| Formula | Space group | Case | Method | Volume per atom [A^3/atom] | experimental value |
|---|---|---|---|---|---|
| PbTiZr | I4/mmm, no. 139 | spin polarisation off | r²SCAN | 22 | - |
| iron sesquioxide | Cm, no. 8 | - | r2SCAN+U | 11 | Fe2O3 (R-3c): volume = 10.06 Å³/atom (diffraction) |
| Ga2FeGe | P4_2/mnm, no. 136 | - | r2SCAN+rVV10 | 16 | - |
| thallium gallium telluride | I4/mcm, no. 140 | - | GGA-PBE | 32 | volume = 30.48 Å³/atom (diffraction) |
| AuLiS2 | C2/m, no. 12 | - | r²SCAN | 19 | - |
| La3Os | Pnma | - | r²SCAN | 31 | - |
| Ta3HfHoC5 | R3m, no. 160 | - | GGA-PBE | 12 | - |
| Fe3Ni3Se5S3 | R3m, no. 160 | - | r²SCAN | 18 | - |
| NbNaS2 | P6_3/mmc, no. 194 | - | GGA-PBE | 18 | volume = 17.81 Å³/atom (diffraction) |
| Sc6NiSi2 | I4/mcm | - | GGA-PBE | 20 | - |
| Ca2TlI5 | Cc, no. 9 | - | GGA-PBE | 45 | - |
| Bi2PdLi2 | P2_1/c, no. 14 | - | r²SCAN | 24 | - |
| YCaCs2Br6 | P-6m2, no. 187 | - | r2SCAN+rVV10 | 36 | - |
| Al2Gd2SrO7 | I4/mmm, no. 139 | - | GGA-PBE | 12 | - |
| MnRb2Cl5 | P4/mmm, no. 123 | - | r2SCAN+U+rVV10 | 30 | - |
| AlSrSbTe4 | P-1, no. 2 | - | r²SCAN | 38 | - |
| CsLiHgS2 | I-4m2 | - | r2SCAN+rVV10 | 25 | - |
| VTlCl3 | P6_3/mmc, no. 194 | - | r2SCAN+U | 25 | - |
| sodium lanthanum sulfide | R3m, no. 160 | - | r2SCAN+rVV10 | 25 | - |
| Cs2KAu3Sb2 | R-3m | - | r2SCAN+rVV10 | 35 | - |
| Cs5S2Cl | P2_1/c, no. 14 | - | r2SCAN+rVV10 | 40 | - |
| Rh4Mn3LaO12 | Im-3, no. 204 | - | GGA-PBE | 11 | - |
| Sr3AsCl3 | Pm-3m | - | r2SCAN+rVV10 | 32 | - |
| NaCrTe2 | P-3m1 | - | r²SCAN | 26 | - |